{"formula": "trigonal ScGeBi3Se7", "sg": "P3m1, no. 156", "xc": "GW (G0W0 from PBE)", "computed smallest direct gap [eV]": 0.964}
{"formula": "cubic Sr2ZrTiO6", "sg": "Fm-3m, no. 225", "xc": "RPBE", "computed smallest direct gap [eV]": 2.395}
{"formula": "SrTiO3", "sg": "P4mm", "xc": "HSE", "computed smallest direct gap [eV]": 3.776, "experimental value": "SrTiO3 (cubic perovskite, Pm-3m): smallest direct gap = 3.75 eV"}
{"formula": "tetragonal La2YAlO6", "sg": "P4/mmm, no. 123", "case": "fixed La2ScAlO6 cell", "xc": "GGA-PBE", "computed smallest direct gap [eV]": 1.419}
{"formula": "rhombohedral Ge3SiO8", "sg": "R-3, no. 148", "case": "(0001) plane strained biaxially by -1.2%", "xc": "GGA-PBEsol", "computed smallest direct gap [eV]": 1.758}
{"formula": "trigonal BaAlGeH", "sg": "P3m1, no. 156", "xc": "PBE0@PBE", "computed smallest direct gap [eV]": 2.192}
{"formula": "InBiS2", "sg": "P3m1", "xc": "GW (G0W0 from PBE)", "computed smallest direct gap [eV]": 2.388}
{"formula": "trigonal GeSi5", "sg": "P3m1, no. 156", "case": "(0001) plane strained biaxially by -2%", "xc": "HSE06@PBE", "computed smallest direct gap [eV]": 1.714}
{"formula": "WMo3O12", "case": "atomically thin sheet, in-plane strain: -1%, biaxial", "xc": "HSE06@PBE", "computed smallest direct gap [eV]": 3.922}
{"formula": "InGa3Se4", "sg": "P3m1", "case": "-1% biaxial strain in the (0001) plane", "xc": "HSE06+D3(BJ)", "computed smallest direct gap [eV]": 1.613}
{"formula": "orthorhombic RbAuSe", "sg": "Cmcm, no. 63", "case": "(001) plane strained biaxially by +4.5%", "xc": "GW (G0W0 from PBE)", "computed smallest direct gap [eV]": 3.163}
{"formula": "monoclinic cuprous tetrachloroaluminate", "sg": "P2/m, no. 10", "case": "-1.2% uniaxial strain parallel to [100]", "xc": "HSE", "computed smallest direct gap [eV]": 3.664, "experimental value": "unstrained CuAlCl4 (P-42c): optical gap = 4.3 eV (powder, diffuse reflectance edge)"}
{"formula": "InGaN2", "sg": "Cm", "xc": "HSE06@PBE", "computed smallest direct gap [eV]": 1.288, "experimental value": "In0.5Ga0.5N (alloy, wurtzite, P63mc): band gap = 1.75 eV (film, 295 K, optical absorption)"}
{"formula": "tetragonal magnesium metastannate", "sg": "P4mm, no. 99", "xc": "GW (G0W0 from PBE)", "computed smallest direct gap [eV]": 2.573}
{"formula": "rhombohedral Zn7S4Se3", "sg": "R3m, no. 160", "case": "+2.4% biaxial strain in (0001), no Poisson relaxation", "xc": "optB88-vdW", "computed smallest direct gap [eV]": 1.152}
{"formula": "WMoS2Se2", "case": "atomically thin sheet, in-plane strain: +1.6%, biaxial", "xc": "GGA-PBE", "computed smallest direct gap [eV]": 1.442}
{"formula": "Ga2InP3", "sg": "P3m1", "case": "-1.5% biaxial strain in the (0001) plane", "xc": "optB88-vdW", "computed smallest direct gap [eV]": 0.912}
{"formula": "ε-bismuth sesquioxide", "sg": "Pccn, no. 56", "xc": "r2SCAN+rVV10", "computed smallest direct gap [eV]": 2.530, "experimental value": "Bi2O3 (β, tetragonal, P-421c): band gap = 2.58 eV"}
{"formula": "berlinite aluminium orthophosphate", "sg": "P3_221, no. 154", "case": "[0001]–[11-20] shear strain: +6.75%", "xc": "GGA-PBE", "computed smallest direct gap [eV]": 5.609}
{"formula": "HfSnSi2O8", "sg": "I-4m2", "case": "-2.4% biaxial strain in the (001) plane", "xc": "HSE06@PBE", "computed smallest direct gap [eV]": 4.726}
{"formula": "SnGe3O8", "sg": "Cmmm", "xc": "HSE06@PBE", "computed smallest direct gap [eV]": 2.972}
{"formula": "zinc-blende ZnS", "sg": "F-43m", "case": "+1.5% biaxial strain in the (110) plane", "xc": "HSE06@PBE", "computed smallest direct gap [eV]": 3.190, "experimental value": "unstrained ZnS (sphalerite, F-43m): band gap = 3.6 eV"}
{"formula": "tetragonal KNaLi2Se2", "sg": "P4mm, no. 99", "xc": "GW (G0W0 from PBE)", "computed smallest direct gap [eV]": 3.648}
{"formula": "rhombohedral NaLiClBr", "sg": "R3m, no. 160", "case": "1.5 GPa", "xc": "GW (G0W0 from PBE)", "computed smallest direct gap [eV]": 7.156}